{"formula": "zirconium disulfide", "case": "2D sheet, double layer, interlayer rotation 180°, S–S eclipsed across the interface", "xc": "LDA+SOC", "IP [eV]": 6.48}
{"formula": "tungsten sulfoselenide", "sg": "#187", "case": "superlattice with a 2 + 2 repeat", "xc": "rev-vdW-DF2", "atomic volume [Å^3/atom]": 19.4}
{"formula": "NbSbTe8", "sg": "#89", "case": "superlattice with a 1 + 1 repeat", "xc": "PBE", "atomic volume [Å^3/atom]": 34.9}
{"formula": "tantalum tungsten nitride TaWN2", "sg": "#156", "xc": "LDA", "electronic density of states near the Fermi level (within about 0.4 eV) [states/eV per atom]": 0.626}
{"formula": "rubidium chloride", "sg": "#221", "xc": "RPBE", "isotropic shear modulus μ (Hill approximation) [GPa]": 6.70, "Young's modulus (Voigt–Reuss–Hill average) [GPa]": 17.47, "elastic modulus C11 [GPa]": 37.32, "elastic modulus C12 [GPa]": 3.54, "elastic modulus C44 [GPa]": 3.19, "Hill-averaged Poisson ratio": 0.303, "experiment": "RbCl (Fm-3m): Poisson's ratio 0.3 (polycrystal, 298 K); RbCl (NaCl structure, Fm-3m): Young's modulus 19.73 GPa (polycrystal, 298 K, Voigt-Reuss-Hill average of single-crystal constants, from single-crystal elastic constants); RbCl (cubic, Fm-3m): shear modulus 7.5 GPa (293 K, polycrystal average from single-crystal data)"}
{"formula": "AlInGa4P6", "sg": "P3m1", "case": "2 + 2 superlattice", "xc": "PBEsol", "atomic volume [Å^3/atom]": 21.0}
{"formula": "FeB-type hafnium monosilicide", "xc": "PBEsol", "atomic volume [Å^3/atom]": 16.8, "experiment": "volume 16.97 Å³/atom (diffraction)"}
{"formula": "CsSnClI2", "sg": "#47", "xc": "PBEsol", "atomic volume [Å^3/atom]": 40.7}
{"formula": "intermetallic FeCoPt4Ni2", "sg": "#47", "case": "superlattice with a 1 + 1 repeat", "xc": "PET-OMat-S (machine-learned potential)", "isotropic shear modulus μ (Hill approximation) [GPa]": 107.7, "Young's modulus (Voigt–Reuss–Hill average) [GPa]": 266.0, "Hill-averaged Poisson ratio": 0.235, "longitudinal acoustic velocity (polycrystalline average) [km/s]": 4.421, "isotropic aggregate VS [km/s]": 2.601, "Debye characteristic temperature from elastic data [K]": 363.1}
{"formula": "CsLuScCAs", "sg": "P4mm", "case": "1 + 1 superlattice", "xc": "PBEsol", "mh* (harmonic average over directions) [m₀]": 0.732}
{"formula": "germanium carbide", "case": "2D sheet", "xc": "SCAN", "IP [eV]": 5.03}
{"formula": "GeSe", "case": "sheet, two layers, turned 180°, Ge over Ge", "xc": "PBE+SOC", "theoretical energy gap [eV]": 1.02}